First-principles data

At the r²SCAN level, cubic Zr7MnPt8Sn8 in No. 216 shows an average volume per atom of 22 Å^3/atom.
At the r²SCAN level, cubic Ti17Ru25Rh6Ge16 in No. 217 shows an average volume per atom of 14 Å^3/atom.
According to r²SCAN, L21 Ni2TaAl has an average volume per atom of 13 Å^3/atom.
At the r²SCAN level, Sr3B2N4 in Pm-3m shows an average volume per atom of 16 Å^3/atom.
At the HSE06 level, tetragonal Ba6Sb(BO3)3 in No. 140 shows an average volume per atom of 19 Å^3/atom.
According to r²SCAN, tetragonal LiMgZnInO4 in No. 119 has an average volume per atom of 10 Å^3/atom.
At the r2SCAN+rVV10 level, MgSi8As10 in C2/m shows an average volume per atom of 22 Å^3/atom.
According to HSEsol, triclinic SrCu15ZnGa15Te32 in No. 1 has an average volume per atom of 27 Å^3/atom.
According to r²SCAN, orthorhombic Sc3Ti3N5 in No. 47 has an average volume per atom of 11 Å^3/atom.
At the r²SCAN level, L12 FePt3 shows an average volume per atom of 15 Å^3/atom. In experiments on FePt3 (Pm-3m), the volume is 14.42 Å³/atom (diffraction).
According to PBEsol, cubic Ba4Al6O13 in No. 217 has an average volume per atom of 17 Å^3/atom.
At the r²SCAN level, monoclinic YIr2O6 in No. 12 shows an average volume per atom of 12 Å^3/atom.